crystal, symmetry, functional, remark, result, experiment
geikielite (magnesium titanate), R-3, r²SCAN+U, -, bulk elastic modulus 179 GPa, "bulk modulus 161 GPa (single crystal, high-pressure single-crystal X-ray diffraction)"
Ac₄GeTe₃, Cmmm, r²SCAN+rVV10, -, formation energy from the elements -1.65 eV per atom, -
SmZnPO, R-3m, r2SCAN, 4f moments left out, magnetic moment 0.00 μ_B/atom, -
Sc3BO6, Cmc21, r²SCAN+rVV10, -, shear modulus G 89 GPa; elastic modulus 229 GPa, -
YPt₂In(10-12) surface, P6₃/mmc, RPBE, -, "RPBE E_ads(N₂, molecular) -0.21 eV", -
ZnMnTe₂, R3m, r²SCAN+rVV10, -, shear modulus G 17 GPa; elastic modulus 46 GPa, -
La₁₂In₂₀O₄₇Te, P1, HSE06, -, calculated E_g (direct) 2.33 eV; calculated band gap including spin-orbit coupling 2.19 eV; crystal density 6.62 g/cm^3; decomposition energy ΔE_d (compound minus competing phases) 69 meV per atom, -
CeNi₂As₂(111) surface, P4/nmm, r2SCAN, -, surface energy 1.14 J/m^2, -